Calculated properties

At the PBE0@PBE level, Mg3Zn2O5 (space group C2/m) shows a theoretical largest spacing between adjacent energy levels near the Fermi level of 5.440 eV and a theoretical occupied-unoccupied gap of 5.440 eV. At the MACE-MPA-0 (machine-learned potential) level, a neutral missing Ta atom in orthorhombic C3NbTa2 (space group Immm, orthorhombic) (30 atoms per supercell, pure elements as reference) shows an energy of formation of 4.15 eV. According to AM05, a (001)-oriented surface of monoclinic AlGaS3 (space group C2/m, monoclinic) (film thickness 13.5 Å) has an ionization potential of 6.22 eV. At the PBE+D3(BJ) level, trigonal NaO4TiW (space group P3m1, trigonal) shows a unit-cell parameter a of 2.883 Å, a length of lattice vector c of 10.53 Å, a theoretical density of 6.978 g/cm³, an average nearest-neighbour interatomic distance of 2.069 Å and a mean interlayer d-spacing of 10.53 Å. At the DFT-LDA level, a (001)-oriented surface of monoclinic PdSeTe (space group C2/m, monoclinic) (film thickness 5.8 Å) shows a work function φ of 5.04 eV. According to r2SCAN meta-GGA, Pt3PdSi4 (space group Pm) has an average DOS within approximately ±0.4 eV of the Fermi level of 0.240 states/eV per atom. At the r2SCAN meta-GGA level, the (010) surface of HfMoO5 (space group Cm) (7.7 Å film) shows a surface energy σ of 0.35 J m-2. According to PET-OMat-S (machine-learned potential), low-temperature Ni3Sn2 has a cell volume per atom of 15.3 Å3/atom. At the DFT (PBEsol) level, hexagonal CoCu (space group P6_3/mmc, hexagonal) shows an average DOS within approximately ±0.4 eV of the Fermi level of 1.015 states/eV per atom, a spin polarization near the Fermi level of -63.24 % and a max. atomic spin moment ms of 1.505 μB. According to DFT-LDA, K4CdAsP (space group R3m) (remark: doubtful: it includes the strain energy of another functional's geometry) has a formation energy of -0.39 eV/atom. According to DFT (PBE), a neutral As-on-P antisite (site 2 of 3) in Al8P3As5 (space group Cm) (32-atom cell) has a theoretical largest spacing between adjacent energy levels near the Fermi level of 1.399 eV and a theoretical occupied-unoccupied gap of 1.399 eV. According to MACE-MPA-0 (machine-learned potential), a neutral Si-on-C antisite defect in hexagonal CSi (space group P6_3/mmc, hexagonal) (36-atom supercell, Si-rich conditions) has an energy of formation of 4.32 eV. According to DFT (PBEsol), N substituting for O in cubic BaZrO3 (space group Pm-3m) (8.33% N) has a unit-cell parameter a of 4.202 Å, an average distance from the dopant site to its 2 nearest neighbors of 2.125 Å and a change in cell volume per atom of 0.827 %. According to MACE-MPA-0 (machine-learned potential), monoclinic CNTaW (space group Cm, monoclinic) has a cell volume per atom of 10.6 Å3/atom. According to HSE06@PBE, tetragonal ordered Sn0.5Si0.5O2 (space group P-42_1m, tetragonal) has a theoretical largest spacing between adjacent energy levels near the Fermi level of 3.926 eV and a theoretical occupied-unoccupied gap of 3.926 eV. At the DFT (PBE) level, Na substituting for Li in LiCuO (space group I4/mmm) (1 in 12) shows a unit-cell parameter a of 8.525 Å, a length of lattice vector c of 3.966 Å, an average distance from the dopant site to its 4 nearest neighbors of 2.282 Å and a change in cell volume per atom of 2.757 %. According to DFT (PBEsol), monoclinic In2Na3S6Y (space group C2/m, monoclinic) has a cell volume per atom of 21.2 Å3/atom. According to r2SCAN+D3(BJ), monoclinic GaIn3SSe3 (space group Cm, monoclinic) has a me* of 0.15 m_0. At the HSE06@PBE level, a (110)-oriented surface of orthorhombic PtSe4Sn (space group Imma, orthorhombic) (film thickness 10.9 Å) shows a theoretical minimum direct band gap of 0.937 eV. At the HSE06 hybrid DFT level, a (11-20)-oriented surface of rhombohedral ordered Ga0.5Sc0.5N (space group R3m, rhombohedral) (film thickness 9.9 Å) shows a theoretical VBM–CBM gap of 2.73 eV. At the PBE+D3(BJ) level, Sn2GeSe6 (space group C2/m) shows a unit-cell parameter a of 13.54 Å, a cell parameter along the b axis of 3.770 Å and a length of lattice vector c of 8.842 Å. According to r2SCAN meta-GGA, a neutral missing Si atom in trigonal C2SiTa (space group P3m1, trigonal) (36 atoms per supercell, pure elements as reference) has an energy of formation of 3.02 eV. According to r2SCAN meta-GGA, a neutral missing B atom in rhombohedral BCMo2 (space group R-3m, rhombohedral) (28 atoms per supercell, pure elements as reference) (remark: doubtful: it includes the strain energy of another functional's geometry) has an energy of formation of -0.40 eV. At the DFT-LDA level, tetragonal O3SrTi (space group I4/mcm, tetragonal) shows a theoretical VBM–CBM gap of 1.83 eV. In the lab, it shows a band gap of 3.26 eV (perovskite, single crystal, 3 K, optical absorption).